Calculated properties

At the r²SCAN+SOC level, a neutral Ga-on-N antisite in Sc3GaN in Pm-3m (35-atom cell) shows a DOS near E$_{F}$ (about ±0.4 eV) of 0.379 states/eV per atom.

At the hybrid DFT (HSE06) level, Sc$_{3}$Ba$_{4}$O$_{10}$ in I4/mmm shows a DOS near E$_{F}$ (about ±0.4 eV) of 0.681 states/eV per atom.

According to DFT (PBEsol), the (10-10) surface of Zr6CN2 in P-31m (4.9 Å film) has a γ$_{surf}$ of 2.1 J/m2.

At the DFT-LDA level, substitutional Mg on the Ti site (11-fold site) in SnTi$_{2}$ in P6$_{3}$/mmc (1 out of 24) (remark: doubtful: it includes the strain energy of another functional's geometry) shows a ΔE$_{sub}$ of 1.1 eV.

At the DFT (r2SCAN) level, substitutional Er on the La site in 3R-CuLaO$_{2}$ (1 out of 13) shows a total magnetic moment per cell of 3 μ_B and a largest atomic spin magnetic moment of 2.910 μ_B.

At the DFT (PBEsol) level, a neutral vacancy on the P sublattice (site 1 of 2) in ordered Ga$_{0.6}$Al$_{0.4}$P$_{0.6}$Sb$_{0.4}$ in Cm (periodic cell with 30 atoms) shows a computed occupied-unoccupied gap of 0.000 eV.

According to DFT (PBEsol), a neutral H interstitial defect in zinc metastannate (ZnSnO$_{3}$) in R32 (periodic cell with 40 atoms) has a computed largest eigenvalue gap in the neighborhood of the Fermi level of 1.060 eV and a computed occupied-unoccupied gap of 0.000 eV. When undoped ZnSnO3 (R-3) is measured, the optical gap is 3.7 eV (at an unstated temperature, by optical absorption).

At the hybrid DFT (HSE06) level, a film, in (111) orientation, of Ru$_{3}$V (with a thickness of about 9 Å) shows a DOS near E$_{F}$ (about ±0.2 eV) of 0.706 states/eV per atom.

According to DFT (r2SCAN), Ag substituting for Rh in FeRh2In in Fm-3m (1 in 16) has a DOS near E$_{F}$ (about ±0.4 eV) of 0.728 states/eV per atom, a spin polarization near the Fermi level of -52.41 %, a total magnetic moment per cell of 36.5 μ_B and a largest atomic spin magnetic moment of 3.510 μ_B.

At the DFT (r2SCAN) level, substitutional Cd on the Ag site in AgAuZr$_{2}$ in I4/mmm (1 out of 8) shows a DOS near E$_{F}$ (about ±0.4 eV) of 0.927 states/eV per atom.

According to DFT (PBEsol), a neutral Al vacancy (site 4 of 8) in IrRh2Al8 in P1 (33-atom cell) has a DOS near E$_{F}$ (about ±0.4 eV) of 0.352 states/eV per atom.

At the DFT (r2SCAN) level, a neutral vacancy on the Rh sublattice in RhIr$_{2}$Fe in Pmm2 (32-atom cell, chemical potentials of the pure elements) (remark: not the ground state; doubtful) shows a formation energy E$_{f}$ of 2.1 eV.

According to HISS, pyrochlore iridate Y$_{2}$Ir$_{2}$O$_{7}$ has a DOS near E$_{F}$ (about ±0.4 eV) of 0.196 states/eV per atom.

According to DFT (PBEsol), the (100) surface of Ga3Al2P5 in C2 (17.2 Å film) has an ionization energy of 5.0 eV.

According to DFT (r2SCAN), substitutional Pb on the Ta site in NbTa$_{2}$N$_{3}$ in P6$_{3}$/mmc (1 out of 16) has a lattice parameter a of 2.931 Å, a c-axis length of 17.73 Å, a ⟨d⟩ from the doped site to its 6 NNs of 2.477 Å and a ΔV/V (per-atom volumes) of 1.994 %.

According to SG4, substitutional In on the Zn site (site 2 of 5) in Zn$_{7}$AuY$_{2}$ in C222 (1 out of 21) has a DOS near E$_{F}$ (about ±0.4 eV) of 0.526 states/eV per atom.

According to HSE12, the Rh$_{3}$Ru$_{4}$(0001) surface in P6$_{3}$/m (6.4 Å thick layer) (remark: doubtful: it includes the strain energy of another functional's geometry) has a γ$_{surf}$ of 2.8 J/m2.

At the DFT (r2SCAN) level, a neutral vacancy on the In sublattice (site 2 of 3) in ordered InP$_{0.6}$Sb$_{0.4}$ in C2 (periodic cell with 30 atoms) shows an average outward displacement of the defect's nearest neighbors of -0.405 Å and a displacement d$_{max}$ of the most displaced host atom of 0.764 Å.

At the SevenNet-0 (machine-learned potential) level, neutral interstitial Te in Zr$_{2}$NaAsTe$_{2}$ in R$\bar{3}$m (24-atom cell, chemical potentials of the pure elements) shows a formation energy E$_{f}$ of 1.5 eV.

According to hybrid DFT (HSE06), Y substituting for La (12-fold site) in MgLaSn2 in I-42m (1 in 8) has a ΔE$_{sub}$ of 0.3 eV.

According to DFT (r2SCAN), substitutional Ag on the Au site (next to 9 Au and 3 Cu) in CuAu$_{5}$ in P$\bar{6}$2m (1 out of 30) has a lattice parameter a of 4.960 Å, a c-axis length of 4.708 Å, a ⟨d⟩ from the doped site to its 12 NNs of 2.873 Å and a ΔV/V (per-atom volumes) of -0.081 %.

At the hybrid DFT (HSE06) level, substitutional As on the Si site (6-fold site) in Zr$_{10}$Si$_{7}$ in P$\bar{3}$1m (1 out of 21) shows a DOS near E$_{F}$ (about ±0.4 eV) of 0.426 states/eV per atom.

At the PET-OMat-S (machine-learned potential) level, the (100) surface of Pd2Zn3Al2 in C2/m (8.7 Å film) shows a γ$_{surf}$ of 1.2 J/m2.

According to HISS, the (11-20) surface of W2RuNi2Si4 in P3m1 (7.8 Å film) has a DOS near E$_{F}$ (about ±0.2 eV) of 0.203 states/eV per atom.